crystal & symmetry & system & functional & remark & result & measured \\
\hline
Pd & Fm-3m & - & revTPSS & - & incompressibility 208 GPa & bulk modulus = 190.9 GPa (fcc) \\
Sn$_{2}$SiGeS$_{8}$ & Pmmm & - & GGA-PBEsol & - & V/N 21.0 Å³/atom & - \\
Al$_{2}$Ge$_{4}$O$_{11}$ & P$\bar{1}$ & - & r²SCAN+D3(BJ) & - & lattice parameter a 5.278 angstrom; lattice constant b 5.299 angstrom; c-axis length 9.444 angstrom; mass per unit volume 3.782 g/cm3; mean distance to the closest neighbouring atom 1.737 angstrom; min. O–1NN distance 1.687 angstrom & - \\
GeBiSbS$_{4}$ & - & nanosheet, biaxial in-plane strain ε = +0.5% & HSE06@PBE & doubtful & electron affinity (EA) 4.87 eV & - \\
HfTiNbN$_{3}$ & P3m1 & ε$_{biax}$ = -2.4% in the (0001) plane, all other strains zero & r²SCAN & - & calculated E$_{gap}$ 0.00 eV & - \\
ilmenite-type KSbO$_{3}$ & - & - & LDA & - & incompressibility 80 GPa & - \\
NaCl & - & - & LDA & - & V/N 20.7 Å³/atom & volume = 22.43 Å³/atom (diffraction) \\
AgCu$_{3}$O$_{2}$ & R$\bar{3}$m & - & GGA-PBEsol & - & mass per unit volume 6.642 g/cm3; mean distance to the closest neighbouring atom 1.887 angstrom & - \\
NbTa$_{3}$Si$_{4}$ & Pmmm & - & PW91 & - & near-Fermi-level density of states (DOS, window half-width ≈ 0.2 eV) 0.410 states/eV per atom & - \\
Hf$_{3}$Ti$_{3}$C$_{4}$ & P3m1 & under 8 GPa & WC & - & calculated E$_{gap}$ 0.00 eV & - \\
TiMo3S6Se2 & - & sheet & GGA-PBEsol & - & WF 5.81 eV & - \\
AuCl & - & sheet & HSE & - & calculated minimum direct energy gap 3.446 eV & - \\
LaBi & Fm-3m & on the lattice of LaSb & GGA-PBEsol & - & mean distance to the closest neighbouring atom 3.226 angstrom; average nearest-neighbor distance at the 6-coordinate Bi site 3.226 angstrom & - \\
MnVCrO$_{4}$ & C2/c & - & PBE+U & - & V/N 11.5 Å³/atom & - \\
WTiS2Te2 & P-6m2 & - & rev-vdW-DF2 & - & mass per unit volume 7.073 g/cm3; mean distance to the closest neighbouring atom 2.610 angstrom; lattice parameter a 3.304 angstrom; c-axis length 13.69 angstrom; average nearest-neighbor distance at the 6-coordinate Ti site 2.772 angstrom & - \\
ScGe$_{2}$NbO$_{6}$ & Amm2 & -1% biaxial strain parallel to (001) & GGA-PBE & - & lattice parameter a 7.847 angstrom; lattice constant b 5.824 angstrom; c-axis length 6.089 angstrom; mass per unit volume 4.525 g/cm3; mean distance to the closest neighbouring atom 1.927 angstrom; min. Nb–1NN distance 1.823 angstrom & - \\
Zn$_{3}$InAlO$_{6}$ & R3m & under 7.5 GPa & GGA-PBEsol & - & lattice parameter a 3.240 angstrom; c-axis length 41.20 angstrom; mass per unit volume 5.772 g/cm3; mean distance to the closest neighbouring atom 1.945 angstrom; min. O–1NN distance 1.895 angstrom; longest O bond length in the first coordination shell 2.124 angstrom & - \\
α-CsCl & - & - & RPBE+D3 & doubtful: it includes the strain energy of another functional's geometry & E − E$_{rocksalt}$ 24.07 meV/atom & - \\
LuYSe2F2 & R-3m, rhombohedral & +0.8% biaxial strain in the (0001) plane & r²SCAN+D3(BJ) & - & harmonic average of the effective mass of holes over crystal directions 0.439 m_0 & - \\
Ba$_{2}$SrTi$_{3}$O$_{9}$ & Pmm2 & +2% [010] uniaxial strain, lateral dimensions fixed & GGA-PBE & - & axial stress under uniaxial loading (tensile positive) 4.859 GPa & - \\
VOSe & Cmmm & -3.6% uniaxial strain along [100] & GGA-PBEsol & - & longest Se bond length in the first coordination shell 2.525 angstrom; mean ε$_{trans}$ 1.089 % & - \\
rutile MgF$_{2}$ & - & under 2.5 GPa & GW (G0W0 from PBEsol) & - & calculated E$_{gap}$ 11.67 eV & MgF2 (P42/mnm) at ambient pressure: band gap = 12.4 eV (reflectance) \\
ZrN & P6$_{3}$/mmc & under uniaxial strain of -3% in the [1$\bar{1}$00] direction & GGA-PBE & - & near-Fermi-level density of states (DOS, window half-width ≈ 0.2 eV) 0.285 states/eV per atom; E(ε) − E(0) 14.91 meV/atom; axial stress under uniaxial loading (tensile positive) -12.95 GPa & - \\
Zr$_{2}$CN & P4/mmm & under 8 GPa & GGA-PBEsol & - & lattice parameter a 3.231 angstrom; c-axis length 4.566 angstrom; mass per unit volume 7.263 g/cm3; mean distance to the closest neighbouring atom 2.283 angstrom; average nearest-neighbor distance at the 6-coordinate Zr site 2.284 angstrom & - \\
HgMg$_{3}$S$_{3}$Se & P3m1 & - & r²SCAN & - & V/N 24.3 Å³/atom & - \\
Sn$_{2}$Ge$_{3}$Te$_{5}$ & Cm & +2.4% biaxial strain parallel to (001) & PET-MAD-S 1.6 (machine-learned potential) & - & E(ε) − E(0) 2.298 meV/atom; ⟨σ$_{∥}$⟩ (tension positive) 0.325 GPa & - \\
Cs$_{2}$AuAlCl$_{6}$ & Pmn2$_{1}$ & under 4 GPa & GGA-PBE & - & lattice parameter a 3.708 angstrom; lattice constant b 9.338 angstrom; c-axis length 14.87 angstrom; mass per unit volume 4.532 g/cm3; mean distance to the closest neighbouring atom 2.530 angstrom; average nearest-neighbor distance at the 6-coordinate Al site 2.374 angstrom & - \\
ScLaO3 & R3c & - & GGA-PBE & - & calculated E$_{gap}$ 4.25 eV & ScLaO3 (Pnma): band gap = 6.0 eV (onset of optical conductivity) \\
Zr$_{2}$AsN$_{2}$ & I4/mmm & under 2 GPa & GGA-PBEsol & - & near-Fermi-level density of states (DOS, window half-width ≈ 0.2 eV) 0.325 states/eV per atom & - \\
Pt$_{3}$NiGeSi$_{3}$ & Pm & - & PET-OMat-S (machine-learned potential) & - & incompressibility 161 GPa & - \\
GaAlO3 & R-3 & R-3 order with 38% unlike pairs & SevenNet-0 (machine-learned potential) & - & energy difference ΔE with respect to the R32 arrangement having 75% dissimilar-atom pairs -3.501 meV/atom & - \\
GaS & R-3m & -2.4% biaxial strain in the (0001) plane & r²SCAN+rVV10 & - & E(ε) − E(0) 12.04 meV/atom; ⟨σ$_{∥}$⟩ (tension positive) -3.884 GPa & - \\